Computed values

triclinic In2Ga6P6SbAs (#1) by DFT-PBEsol -> volume per atom 23 Å³ per atom
Hg2Zn3S4Se (Imm2), (010) surface, 4.0 Å film by DFT-PBEsol -> average distance from each atom to its closest neighbor 2.306 Å, separation of the film's two opposite outermost atomic planes 2.828 Å, smallest interatomic separation 2.236 Å
Laves phase CsBi2 (Fd-3m) by DFT-r2SCAN (remark: doubtful) -> DOS within ~0.4 eV of EF 0.334 states/eV per atom
tetragonal LaBiAl2O6 (#121), neutral missing La atom (V_La), 40-atom simulation cell, with respect to the elemental phases by PBE+D3(BJ) (remark: doubtful: it includes the strain energy of another functional's geometry) -> E_f 13.6 eV
beta-BaZn2As2 by DFT-PBEsol -> a 4.082 Å, unit cell dimension c 13.32 Å; vs lab value: a = 4.12, c = 13.578 Å (powder, XRD)
tetragonal W2CrMoO12 (#75) by SevenNet-l3i5 (machine-learned potential) -> volume per atom 14 Å³ per atom
tetragonal In4BiP3 (#107) by DFT-PBEsol (remark: doubtful) -> DOS within ~0.4 eV of EF 0.284 states/eV per atom
Hg4ZnTe5 (Imm2), (100) surface, 9.0 Å film by DFT (LDA) -> γ_surf 0.3 J m⁻²
trigonal InAl2N3 (#156), neutral missing In atom (V_In) (site 1 of 2), 36-atom host supercell by DFT-PBEsol -> average outward relaxation of the first-neighbor shell around the defect 0.037 Å, max. displacement of host atoms 0.075 Å
hexagonal Nb3Te4(0001) surface (#176), film thickness 7.3 Å by DFT-PBE -> γ_surf 0.8 J m⁻²
trigonal InGaAlN3 (#156), neutral missing Al atom (V_Al) (site 1 of 2), 36-atom simulation cell, with respect to the elemental phases by PBE+D3(BJ) (remark: doubtful: it includes the strain energy of another functional's geometry) -> E_f 8.5 eV
trigonal MoVS2Te2 (#156), neutral missing vanadium atom (Va_V), 24-atom host supercell by PBE+D3(BJ) -> DOS within ~0.4 eV of EF 0.343 states/eV per atom, spin polarisation in the vicinity of the Fermi level 1.55 %, total spin magnetic moment of the cell 0.437 Bohr magnetons, largest on-site spin moment 0.124 Bohr magnetons